First-principles data

r2SCAN meta-GGA predicts that RbNbO3 (rubidium niobate) (R-3c, rhombohedral) has a calculated band gap of 4.36 eV. r2SCAN meta-GGA gives Ag2Zn2O5 (P1, triclinic) a density of 5.97 g/cm³, an energy above competing phases of 55 meV/atom and a cohesive energy of 3.29 eV/atom. r2SCAN+rVV10 gives pyrite-type nickel disulfide (Pa-3, cubic) a largest atomic moment of 1.28 μB, a magnetisation of 0.00 T and a lead of parallel spins over the best other order of -91.6 meV per magnetic atom. Experiment gives it an ordered moment of 1.17 μB (for Ni, 4.2 K, neutron powder diffraction). r2SCAN meta-GGA predicts that TiMo2Be9 (R-3m, rhombohedral) has a formation energy of -0.29 eV/atom. r2SCAN+U predicts that KMgMnF6 (Cccm, orthorhombic) has a density of 3.12 g/cm³ and an energy above competing phases of 60 meV/atom. r2SCAN meta-GGA predicts that LaY2RhAl3Si2 (Amm2, orthorhombic) has a volume of 20.3 Å³/atom. r2SCAN+D4 gives P4S10 (phosphorus pentasulfide) (Cc, monoclinic) a volume of 29.4 Å³/atom. r2SCAN meta-GGA gives Y3Fe2Co4Si6 (C2/m, monoclinic) a largest atomic moment of 1.27 μB, a magnetisation of 0.00 T, a size of the spin polarisation at Fermi level of 0.00 % and a lead of parallel spins over the best other order of -60 meV per magnetic atom. HSEsol predicts that InI3 (R-3) has a magnetic moment of 0.00 μB/atom. r2SCAN+rVV10 gives BiSc2F3 (P6_3/mmc, hexagonal) a density of 5.88 g/cm³, an energy above competing phases of 239 meV/atom, a cohesive energy of 5.18 eV/atom and a states at Fermi level of 0.21 per eV per atom. r2SCAN+rVV10 predicts that Cr2Sn2S5 (Pc, monoclinic) has a largest atomic moment of 2.70 μB, a magnetisation of 0.00 T and a lead of parallel spins over the best other order of -80 meV per magnetic atom. r2SCAN+DMFT at 600 K with a fixed double counting, paramagnetic predicts that La2Co3Ru (C2/m, monoclinic) (double counting: fixed, bands: r2scan, kelvin: 600) has a paramagnet's gap by DMFT of 0.0 eV, a paramagnet's largest lasting local moment along one axis by DMFT of 0.56 μB and a largest instantaneous local moment along one axis by DMFT of 1.53 μB. r2SCAN+rVV10 gives PtSiSb2 (Cmc2_1, orthorhombic) a magnetic moment of 0.00 μB/atom. HSE06 hybrid DFT gives Pd5Hg3Cd5S3 (Pmmm) a calculated band gap of 0.00 eV. r2SCAN+rVV10 predicts that Al2Sn3N4 (P3m1, trigonal) has a volume of 16.9 Å³/atom. r2SCAN meta-GGA predicts that CoNiPd2Cu (I4mm) has a volume of 12.7 Å³/atom. r2SCAN+rVV10 predicts that a (01-12) slab of Na2MgSc2Te5 (P3m1, trigonal) has a surface energy of 0.54 J/m2. r2SCAN meta-GGA predicts that a (211) slab of Fe4CoAl5 (P4/m, tetragonal) has a work function of 4.56 eV. r2SCAN meta-GGA gives BiVO4 (bismuth vanadate) (P-43m, cubic) a magnetic moment of 0.00 μB/atom. PBEsol+DMFT at 600 K, paramagnetic predicts that Mg2CoO4 (P4122) (double counting: following, bands: pbesol, kelvin: 600) has a gap of the paramagnet by DMFT of 0.4 eV, a paramagnet's largest lasting local moment along one axis by DMFT of 1.03 μB and a largest instantaneous local moment along one axis by DMFT of 1.56 μB. r2SCAN+rVV10 predicts that a (100) slab of In2TeS4 (I4/m, tetragonal) has an ionization potential of 6.32 eV. r2SCAN meta-GGA gives the (10-2) surface of AgH2F3 (C2/c) a surface energy of 0.16 J/m2. r2SCAN+rVV10 gives Mg3Fe2Ga4Te12 (I-42m, tetragonal) a bulk modulus of 32 GPa. r2SCAN meta-GGA gives FeCoAl2 (I4/mmm, tetragonal) a volume of 11.9 Å³/atom. r2SCAN+U predicts that MnInO2(BO3) (P21/c) has a density of 5.42 g/cm³ and an energy above competing phases of 22 meV/atom. r2SCAN meta-GGA gives GeW2O6 (Cmcm, orthorhombic) a volume of 14.3 Å³/atom. r2SCAN meta-GGA gives Ti2TaC (C2/m) a calculated band gap of 0.00 eV. r2SCAN+U predicts that Co2VO4 (Cm, monoclinic) has a shear modulus of 41 GPa and a Young's modulus of 115 GPa. r2SCAN meta-GGA gives Sr2MgMn2P2O2 (I4/mmm, tetragonal) a density of 4.43 g/cm³, an energy above competing phases of -5 meV/atom and a cohesive energy of 4.57 eV/atom. r2SCAN+U predicts that CdNiO2 (Fd-3m, cubic) has a density of 7.66 g/cm³ and an energy above competing phases of 68 meV/atom. r2SCAN meta-GGA gives RbAu (P63/mmc) a density of 5.58 g/cm³ and a cohesive energy of 2.31 eV/atom. In the lab, RbAu (CsCl type, Pm-3m) shows a density of 6.78 g/cm³. HSE06 hybrid DFT gives KTaS4 (P1) a magnetic moment of 0.00 μB/atom.